Calculated properties

| formula | symmetry | case | method | remark | result | lab value |
|---|---|---|---|---|---|---|
| orthorhombic strontium zinc oxide (SrZnO2) | Pnma, #62 | - | r2SCAN meta-GGA | - | theoretical band gap Eg 2.78 eV | SrZnO2 (Pnma): band gap 3.95 eV (nanostructure, optical absorption edge) |
| rhombohedral PdCoOSe | R3m, #160 | +1.5% uniaxial strain along [0001], other dimensions held | WC | - | density of electronic states g(E) within roughly 0.2 eV on either side of the Fermi level 0.729 states/eV per atom; average band velocity magnitude at EF 1.950 10⁵ m/s | - |
| K2Ge2Se5 | P21/m | +2.25% shear strain between [001] and [010] | DFT (PBE) | doubtful: the cell may not be fully relaxed | hole effective mass (harmonic mean over directions) 2.428 m0; energy difference ΔE with respect to the unstrained lattice 0.066 meV atom⁻¹ | - |
| NiAs-type iron telluride | - | started as Pnma | LAK | doubtful: it includes the strain energy of another functional's geometry | energy per atom referenced to the P63/mmc structure 5.42 meV atom⁻¹ | - |
| rocksalt zirconium carbide | Fm-3m, #225 | +2.4% biaxial strain in the (110) plane | r2SCAN meta-GGA | - | theoretical density 6.317 g/cm³; mean nearest-neighbour distance 2.372 Å; d_min(C–first shell) 2.372 Å; maximum first-shell C–neighbour separation r_max 2.413 Å; strain component in the direction normal to (110) -1.131 % | unstrained ZrC (cubic, Fm-3m): density 6.73 g/cm³ (293 K) |
| orthorhombic Al3PAsSb | Imm2, #44 | - | DFT (PBE) | doubtful | effective mass of electrons 0.18 m0 | - |
| cubic calcium thioaluminate (CaAl2S4) | Fd-3m, #227 | - | DFT (PBEsol) | - | hole effective mass (harmonic mean over directions) 1.757 m0; isotropic shear modulus μ (Hill approximation) 14.90 GPa; E_Hill 41.94 GPa; C11 81.51 GPa; C12 72.92 GPa | - |
| cubic perovskite cesium cadmium fluoride | Pm-3m, #221 | -2.4% biaxial strain in the (001) plane, other dimensions held | PET-OMAD-S+D3(BJ) (machine-learned potential) | - | energy difference ΔE with respect to the unstrained lattice 10.92 meV atom⁻¹; avg. in-plane stress (+ = tension) -4.485 GPa | - |